Crystal & Symmetry & Case & Functional & Remark & Electron affinity [eV] & experiment \\
\hline
GeBi$_2$Te$_4$ & R3m & 2D sheet, 1-layer-thick film & DFT-PBE & doubtful & 4.36 & - \\
WS$_2$ & - & neutral W vacancy in a sheet, supercell of 36 atoms & revTPSS & - & 5.40 & - \\
ordered GaTe$_{0.125}$Se$_{0.375}$S$_{0.5}$ & - & 2D sheet & DFT-HSE06 & doubtful & 3.53 & - \\
ordered In$_{0.75}$Ga$_{0.25}$Se$_{0.75}$Te$_{0.25}$ & - & 2D sheet & DFT-r2SCAN & doubtful & 3.90 & - \\
ilmenite-type MgSnO$_3$ & - & (11$\bar{2}$0) surface plane, slab thickness = 5.3 Å & r²SCAN+D3(BJ)-ATM & - & 4.47 & - \\
zincblende Si$_{0.5}$Ge$_{0.5}$ & - & (1 1 0) surface plane, slab thickness 7.8 Å, H-passivated & DFT-PBE & - & 3.35 & - \\
ordered Zn$_{0.5}$Hg$_{0.5}$S$_{0.5}$Se$_{0.5}$ & R3m & (11$\bar{2}$0) surface plane, slab thickness = 4.1 Å & PW91 & - & 3.80 & - \\
Al$_2$CTe & R3m & (11$\bar{2}$0) surface plane, slab thickness = 9.1 Å & DFT-r2SCAN & - & 3.81 & - \\
rutile (TiO$_2$) & - & (1 0 0) surface plane, slab thickness = 11.5 Å & DFT-PBEsol & - & 5.55 & TiO2 (rutile, P42/mnm): electron affinity = 3.9 eV (approximate) \\
SnGe$_2$SeTe$_2$ & P3m1 & (11$\bar{2}$0) surface plane, slab thickness = 8.4 Å & DFT-PBEsol & - & 4.11 & - \\
In$_2$O$_3$ & P3$_1$21 & (0001) surface plane, slab thickness = 9.8 Å & DFT-PBE & - & 6.29 & In2O3 (Ia-3): electron affinity = 4.45 eV \\
Ga6Te2Se3S & - & sheet & rSCAN & - & 3.96 & - \\
monoclinic NaOH & - & (0 1 0) surface plane, slab thickness = 5.1 Å & PBE+D3 & - & 1.32 & - \\
GeSiO4 & Cmmm & (010) surface, 6.1 Å film & DFT-PBEsol & - & 5.59 & - \\
InSe & R3m & 2D sheet, 3-layer & PBE+D3 & - & 4.64 & InSe (layered, R3m): electron affinity = 4.45 eV (few layers) \\
B2NP & R3m & (11-20) surface, 7.2 Å film & PW91 & - & 4.71 & - \\
KAgTe & P4/nmm & (1 0 0) surface plane, slab thickness = 11.8 Å & DFT-PBEsol & - & 2.77 & - \\
LiGaCl$_4$ & C2/m & 2D sheet, 1-layer-thick film & PBE+D3(BJ) & - & 4.44 & - \\
ordered K$_{0.8}$Na$_{0.2}$Cl & C2/m & (1 0 0) surface plane, slab thickness = 6.4 Å & DFT-HSE06 & - & 1.78 & - \\
ordered Cd$_{0.25}$Zn$_{0.75}$O & P3m1 & (11$\bar{2}$0) surface plane, slab thickness = 5.0 Å & DFT-PBE & - & 4.60 & - \\
ordered BiSbSe$_{0.5}$S$_{0.5}$Te$_2$ & - & 2D sheet & PW91 & doubtful & 4.96 & - \\
ZrSiO$_4$ & I$\bar{4}$m2 & (1 0 0) surface plane, slab thickness = 5.6 Å & RPBE & - & 2.43 & - \\
Al$_6$As$_5$P & P31m & (10$\bar{1}$0) surface plane, slab thickness = 12.0 Å & WC & - & 3.78 & - \\
Na$_2$SO$_4$-V & - & (0 1 0) surface plane, slab thickness = 9.8 Å & DFT-PBEsol & - & 2.11 & - \\
ordered Ga$_{0.5}$In$_{0.5}$As$_{0.5}$Sb$_{0.5}$ & R3m & (11$\bar{2}$0) surface plane, slab thickness = 6.6 Å & DFT-PBE & - & 4.56 & - \\
HfO$_2$ & P4$_2$/nmc & (1 0 0) surface plane, slab thickness = 7.1 Å & PBE+rVV10L & - & 2.00 & HfO2 (phase not stated): electron affinity = 2.5 eV \\
orthorhombic LaRhO$_3$ & - & (0 0 1) surface plane, slab thickness = 5.4 Å & DFT-PBEsol & - & 4.21 & - \\
ordered Ga$_{0.5}$Al$_{0.5}$N & Pmn2$_1$ & (1 0 0) surface plane, slab thickness = 6.3 Å & DFT-PBE & - & 3.64 & - \\
MgZnO2 & R3m & (11-20) surface, 4.9 Å film & HSEsol & - & 3.12 & - \\
ordered GaAs$_{0.8}$Sb$_{0.2}$ & Imm2 & (1 0 0) surface plane, slab thickness = 4.1 Å & DFT-PBE & - & 3.58 & - \\
MgAgAs-type TiPtGe & - & (1 1 0) surface plane, slab thickness = 10.6 Å & DFT-PBE & - & 4.24 & - \\
PbBr$_2$ & R$\bar{3}$m & 2D sheet, 2-layer & r²SCAN+rVV10 & - & 4.17 & - \\